Computed values

At the r²SCAN level, LaPtNi3Pd in Imma, no. 74 shows a D_calc of 10.82 g/cm³, a mean NN distance of 2.591 Å, a cell length a of 8.104 Å, a unit-cell parameter b of 9.104 Å, a cell length c of 5.129 Å and an average nearest-neighbor distance around Pd (CN = 8) of 2.563 Å.

According to r²SCAN, Mo7WN8 in C2/m has a D_calc of 10.04 g/cm³, a mean NN distance of 2.154 Å, a cell length a of 23.35 Å, a unit-cell parameter b of 2.846 Å, a cell length c of 4.925 Å and an angle β between the conventional lattice vectors a and c of 102.2 degrees.

At the GGA-PBEsol level, Mg3SnSe4 in I-42m shows a D_calc of 3.675 g/cm³, a mean NN distance of 2.614 Å, a cell length a of 6.147 Å, a cell length c of 12.14 Å and an average nearest-neighbor distance around Mg (CN = 4) of 2.584 Å.

According to HSE06, ordered MgSe0.75S0.25 in P-43m, no. 215 has a D_calc of 3.004 g/cm³, a mean NN distance of 2.509 Å, a cell length a of 5.872 Å, an average nearest-neighbor distance around Se (CN = 4) of 2.565 Å and an average nearest-neighbor distance around S (CN = 4) of 2.476 Å.

According to r²SCAN, LuPdAu3 in Cm has a D_calc of 16.05 g/cm³, a mean NN distance of 2.905 Å, a cell length a of 9.322 Å, a unit-cell parameter b of 4.107 Å, a cell length c of 6.600 Å and an angle β between the conventional lattice vectors a and c of 134.4 degrees.

According to r²SCAN, Sr3Zn3CdIn2Ga6 in C2, no. 5 has a D_calc of 6.118 g/cm³, a mean NN distance of 2.742 Å, a cell length a of 6.235 Å, a unit-cell parameter b of 11.31 Å, a cell length c of 9.868 Å and an angle β between the conventional lattice vectors a and c of 108.0 degrees.

At the r²SCAN level, LuScMn3FeC4 in C2 shows a D_calc of 7.555 g/cm³, a mean NN distance of 1.986 Å, a cell length a of 6.137 Å, a unit-cell parameter b of 8.645 Å, a cell length c of 5.072 Å and an angle β between the conventional lattice vectors a and c of 127.0 degrees.

According to r2SCAN+D3(BJ), TaNbCSe2 in Cm, no. 8 has a D_calc of 8.519 g/cm³, a mean NN distance of 2.377 Å, a cell length a of 5.755 Å, a unit-cell parameter b of 9.963 Å, a cell length c of 9.255 Å and an angle β between the conventional lattice vectors a and c of 102.0 degrees.

At the r2SCAN+D3(BJ) level, SbAs5S3Se6 in Cm shows a D_calc of 5.119 g/cm³, a mean NN distance of 2.577 Å, a cell length a of 6.531 Å, a unit-cell parameter b of 11.29 Å, a cell length c of 9.636 Å and an angle β between the conventional lattice vectors a and c of 103.1 degrees.

At the r²SCAN level, NiPt7Al4 in Pm, no. 6 shows a D_calc of 14.92 g/cm³, a mean NN distance of 2.533 Å, a cell length a of 5.346 Å, a unit-cell parameter b of 4.042 Å, a cell length c of 7.894 Å and an angle β between the conventional lattice vectors a and c of 90.30 degrees.

At the r2SCAN+D3(BJ) level, Nb3SeS in Cmcm, no. 63 shows a D_calc of 7.011 g/cm³, a mean NN distance of 2.586 Å, a cell length a of 4.739 Å, a unit-cell parameter b of 16.40 Å, a cell length c of 4.750 Å and an average nearest-neighbor distance around Se (CN = 5) of 2.698 Å.

According to r²SCAN, ordered Hf2Te0.25Se0.25S0.5 in Imm2, no. 44 has a D_calc of 11.32 g/cm³, a mean NN distance of 2.730 Å, a cell length a of 3.436 Å, a unit-cell parameter b of 24.34 Å, a cell length c of 5.959 Å and an average nearest-neighbor distance around Se (CN = 6) of 2.803 Å.

According to GGA-PBEsol, PbGeSi16C2 in Cm, no. 8 has a D_calc of 3.279 g/cm³, a cell length a of 30.90 Å, a unit-cell parameter b of 3.677 Å, a cell length c of 6.735 Å, an angle β between the conventional lattice vectors a and c of 94.37 degrees and an average nearest-neighbor distance around Ge (CN = 4) of 2.357 Å.

According to GGA-PBEsol, Eu2ZnIn3 in Cm, no. 8 has a D_calc of 7.804 g/cm³, a mean NN distance of 2.934 Å, a cell length a of 11.19 Å, a unit-cell parameter b of 4.845 Å, a cell length c of 7.640 Å and an angle β between the conventional lattice vectors a and c of 132.9 degrees.

According to r²SCAN, La3Al2Tl2Sn2 in Cm, no. 8 has a D_calc of 7.213 g/cm³, a mean NN distance of 2.899 Å, a cell length a of 12.24 Å, a unit-cell parameter b of 4.623 Å, a cell length c of 9.240 Å and an angle β between the conventional lattice vectors a and c of 100.4 degrees.

According to GGA-PBEsol, LiSrP in Pnma, no. 62 has a D_calc of 3.305 g/cm³, a mean NN distance of 2.748 Å, a cell length a of 7.378 Å, a unit-cell parameter b of 4.367 Å, a cell length c of 7.829 Å and an average nearest-neighbor distance around P (CN = 9) of 2.927 Å.

According to r²SCAN, HfZr7C4N in R3m has a D_calc of 7.140 g/cm³, a mean NN distance of 2.286 Å, a cell length a of 6.627 Å, a cell length c of 16.13 Å, an average nearest-neighbor distance around Hf (CN = 3) of 2.255 Å and an average nearest-neighbor distance around Zr (CN = 3) of 2.302 Å.

At the HSE06 level, MgZrO3 in I4/mcm, no. 140 shows a D_calc of 4.389 g/cm³, a mean NN distance of 2.105 Å, a cell length a of 5.576 Å, a cell length c of 7.958 Å and an average nearest-neighbor distance around Mg (CN = 12) of 2.828 Å.

At the GGA-PBEsol level, CsZnCdBO3Cl2 in R3, no. 146 shows a D_calc of 3.333 g/cm³, a mean NN distance of 1.970 Å, a cell length a of 5.138 Å, a cell length c of 28.79 Å, an average nearest-neighbor distance around Zn (CN = 3) of 1.948 Å and an average nearest-neighbor distance around Cd (CN = 3) of 2.178 Å.

At the r²SCAN level, Ba2Sr2CuAgSb2 in P-4m2, no. 115 shows a D_calc of 5.396 g/cm³, a mean NN distance of 3.502 Å, an average nearest-neighbor distance around Ag (CN = 8) of 3.518 Å and an average nearest-neighbor distance around Cu (CN = 8) of 3.501 Å.

At the GGA-PBEsol level, LaGdCd6 in P-6m2, no. 187 shows a D_calc of 8.435 g/cm³, a mean NN distance of 3.096 Å, an average nearest-neighbor distance around Gd (CN = 12) of 3.262 Å and an average nearest-neighbor distance around La (CN = 12) of 3.284 Å.

According to r²SCAN, Au2Cu2Al3InTe8 in C2 has a D_calc of 6.132 g/cm³, a mean NN distance of 2.631 Å, a cell length a of 8.746 Å, a unit-cell parameter b of 12.30 Å, a cell length c of 8.749 Å and an angle β between the conventional lattice vectors a and c of 90.01 degrees.

At the r²SCAN level, MnVB6 in Cm shows a D_calc of 4.709 g/cm³, a mean NN distance of 1.820 Å, a cell length a of 7.446 Å, a unit-cell parameter b of 2.957 Å, a cell length c of 5.843 Å and an angle β between the conventional lattice vectors a and c of 110.6 degrees.

According to r²SCAN, Nb5Fe in C2/m, no. 12 has a D_calc of 8.499 g/cm³, a mean NN distance of 2.758 Å, a cell length a of 10.29 Å, a unit-cell parameter b of 3.267 Å, a cell length c of 6.376 Å and an angle β between the conventional lattice vectors a and c of 108.5 degrees.

According to r²SCAN, Au5Ga2SnPb in Cm, no. 8 has a D_calc of 12.89 g/cm³, a mean NN distance of 2.668 Å, a cell length a of 13.46 Å, a unit-cell parameter b of 3.931 Å, a cell length c of 9.656 Å and an angle β between the conventional lattice vectors a and c of 133.0 degrees.

According to GGA-PBEsol, SrMg2F6 in P-31m has a D_calc of 3.394 g/cm³, a mean NN distance of 2.037 Å, a cell length a of 5.236 Å, a cell length c of 5.156 Å and an average nearest-neighbor distance around Mg (CN = 6) of 1.987 Å.

At the r²SCAN level, V5IrGa2 in I4/mmm shows a D_calc of 8.966 g/cm³, a mean NN distance of 2.608 Å, a cell length a of 4.446 Å, a cell length c of 10.99 Å and an average nearest-neighbor distance around V (CN = 14) of 2.783 Å.

In the lab, LaFe2AsN (Cmcm) shows a = 3.799, b = 11.115, c = 7.187 Å (300 K, powder X-ray diffraction, on the paper's own axes). At the GGA-PBEsol level, LaFe2AsN in Cmcm, no. 63 shows a D_calc of 8.067 g/cm³, a mean NN distance of 2.061 Å, a cell length a of 3.826 Å, a unit-cell parameter b of 10.70 Å, a cell length c of 6.828 Å and a mean shortest distance from Fe to any other atom of 1.757 Å.

At the GGA-PBEsol level, CrFe2PtPd2 in C2/m, no. 12 shows a D_calc of 11.74 g/cm³, a mean NN distance of 2.588 Å and an average nearest-neighbor distance around Cr (CN = 12) of 2.688 Å.

According to GGA-PBEsol, ordered KI0.5Cl0.5 in P4/mmm, no. 123 has a D_calc of 2.651 g/cm³, a mean NN distance of 3.352 Å, an average nearest-neighbor distance around Cl (CN = 6) of 3.352 Å and an average nearest-neighbor distance around I (CN = 6) of 3.352 Å.

At the HSE06 level, ScIn3Ga4O12 in C2/m, no. 12 shows a D_calc of 6.286 g/cm³, a mean NN distance of 1.982 Å, a cell length a of 24.62 Å, a unit-cell parameter b of 3.307 Å, a cell length c of 5.738 Å and an angle β between the conventional lattice vectors a and c of 103.4 degrees.

According to r²SCAN, Pb4Si4Ge3C5 in Imm2, no. 44 has a D_calc of 6.752 g/cm³, a mean NN distance of 2.015 Å, a cell length a of 7.282 Å, a unit-cell parameter b of 7.685 Å, a cell length c of 10.71 Å and an average nearest-neighbor distance around Ge (CN = 4) of 2.358 Å.